MgZn2Te3 in Cmc2_1; GW (G₀W₀@r2SCAN); calculated band gap: 3.14 eV
MgY2GeO6 in R-3; BLYP; formation energy: -2.88 eV/atom
Sn3Ge2Si in P3m1; PET-OMat-S (machine-learned potential); volume: 29.3 Å³/atom
CaMgPt2Al in I-4m2; r2SCAN+SOC; formation energy: -0.94 eV/atom
HgCdS2 in Cm, on the lattice of HgZnS2; HSE06 (remark: doubtful: this method may have relaxed the cell to another structure than the given one); calculated smallest direct gap: 1.403 eV
BaAu2SiO3Se in P1; HSE06; calculated smallest direct gap: 2.360 eV
BaAlZn2 in Fm-3m; optB88-vdW; calculated band gap: 0.00 eV
TiV2Mn3 in P4/mmm, on the lattice of TiNb2Mn3; PET-OMat-S (machine-learned potential) (remark: without LO-TO splitting); highest zone-center phonon frequency: 286 cm-1
SrZrPt2Zn2 in P-3m1; LDA; volume: 19.5 Å³/atom
Ti6CN5 in R32; PBEsol; elastic constant C13: 89.51 GPa; elastic constant C33: 741.2 GPa; elastic constant C44: 83.26 GPa; largest spin moment on one atom: 0.189 μB; Poisson's ratio (Hill average): 0.271; longitudinal speed of sound in a polycrystal: 9.340 km/s
Ca2OsO6 in P-3; PBEsol; shear modulus (Hill average): 24.89 GPa; Young's modulus (Hill average): 67.85 GPa; elastic constant C11: 170.6 GPa; elastic constant C12: 70.50 GPa; elastic constant C13: 33.56 GPa; elastic constant C33: 139.1 GPa
MoCdInF6 in P312; PBEsol+DMFT; calculated band gap: 3.40 eV
Ga3AlAsSb3 in P3m1, uniaxial strain ε = -3% along [11-20]; MVS; calculated band gap: 0.31 eV
Nb2AsP in R3m; LDA; calculated band gap: 0.00 eV
MgCdSi2P4 in I-4, ε_biax = +2.4% in the (001) plane; HSE06; lattice constant a: 5.836 Å; lattice constant c: 10.01 Å; density: 3.085 g/cm³; mean distance to the nearest neighbour: 2.341 Å; shortest distance from P to its first shell of neighbours: 2.258 Å; longest distance from P to its first shell of neighbours: 2.607 Å
BaCaSiBi in Pmmm; PET-OMAD-S (machine-learned potential); bulk modulus: 38 GPa
SiSn in Cm, at 1.5 gigapascals; r2SCAN (remark: without LO-TO splitting); highest zone-center phonon frequency: 470 cm-1
Rb2VF4 in I4/mmm, +0.5% biaxial strain in the (001) plane; PBEsol; net magnetic moment: 0.00 μB/atom
scheelite strontium tungsten oxide in I4_1/a, uniaxial strain ε = +1.6% along [110]; HSE06; calculated smallest direct gap: 6.034 eV
Mn2B in I4/mcm, +1% biaxial strain in the (100) plane; HSE06; volume: 8.4 Å³/atom; vs measured: unstrained Mn2B (I4/mcm): volume 9.29 Å³/atom (diffraction)
Zr3SSe5 in P3m1, (0001)-plane biaxial strain: +2%, cell clamped out of plane; HSE06+D3(BJ); calculated band gap: 0.83 eV
HfSn4Se10 in P-3m1; r2SCAN+rVV10; formation energy: -0.66 eV/atom
Sc5Ru in C2/m; PBEsol; volume: 21.2 Å³/atom
BaSO4 (barium sulphate) in I4_1/amd; HSE06; calculated smallest direct gap: 7.274 eV
V2Al in Fmmm; PBEsol; electron-phonon coupling constant λ: 0.571; electrons' mean free path at 300 K: 4.159 nm
YMn2Ga2C in P4/mmm, -2% uniaxial strain along [100]; PBEsol (remark: without LO-TO splitting); highest zone-center phonon frequency: 673 cm-1
La2CuAuZn4Sn2 in Amm2; PBEsol; density of states within about 0.4 eV of the Fermi level: 0.416 states/eV per atom; shear modulus (Hill average): 33.22 GPa; Young's modulus (Hill average): 87.79 GPa; highest zone-centre vibration of the computed cell: 239.7 cm⁻¹; Poisson's ratio (Hill average): 0.322; longitudinal speed of sound in a polycrystal: 3.893 km/s
CsCl-type cobalt monoaluminide, under +4.5% shear between [001] and [110]; HSEsol; calculated band gap: 0.00 eV; vs measured: unstrained CoAl (Pm-3m): band gap 0 eV (metallic, no gap)
Cd2HgZn2S5 in R3m; r2SCAN+D3(BJ)+SOC; hole mass (harmonic mean over directions): 0.464 m_e
ZrVP in I4/mmm; r2SCAN; density of states within about 0.2 eV of the Fermi level: 0.525 states/eV per atom
Sc2HfC2 in Immm; PBEsol; volume: 14.9 Å³/atom
Pb3GeSn2 in P3m1; PBEsol (remark: without LO-TO splitting); highest zone-center phonon frequency: 192 cm-1